First-principles data

TiSi (Cmmm) by DFT (LDA) -> mean atomic volume 13.8 Å³/atom
spinel MgGa₂O₄ (No. 227), +4.5% (001) biaxial strain by DFT (LDA) -> crystallographic density Dx 5.170 g/cm^3, average nearest-neighbor distance ⟨dNN⟩ 1.952 Å, smallest first-neighbour distance of magnesium 1.987 Å, distance from Mg to its farthest first-shell neighbor 1.987 Å, (001) out-of-plane strain -5.735 %; vs experiment: unstrained MgGa2O4 (spinel, Fd-3m): density 5.298 g/cm³ (X-ray density)
orthorhombic BaH₂ by DFT (LDA) -> calculated energy band gap 2.46 eV
monoclinic NiP₂ (No. 15) by HSEsol -> calculated smallest direct gap 1.486 eV; vs experiment: optical gap 0.73 eV (298 K)
NiAs₂ (No. 15) by PET-OMAD-S (machine-learned potential) (remark: without LO-TO splitting) -> highest-frequency Γ mode without LO–TO splitting 318 1/cm
PbSiGe₂ (No. 156) by rSCAN (remark: doubtful: it includes the strain energy of another functional's geometry) -> enthalpy of formation 0.26 eV/atom
cubic perovskite BaTiO₃ by DFT-PBE (remark: without LO-TO splitting) -> highest-frequency Γ mode without LO–TO splitting 452 1/cm; vs experiment: BaTiO3 (P4mm): highest zone-centre phonon 515 cm⁻¹ (single crystal, Raman)
wurtzite GaN (P63mc), -0.75% biaxial strain in the (0001) plane by PET-OMat-S (machine-learned potential) -> wavenumber of the lowest-lying optical phonon at the Brillouin zone centre (negative if imaginary) 143.0 1/cm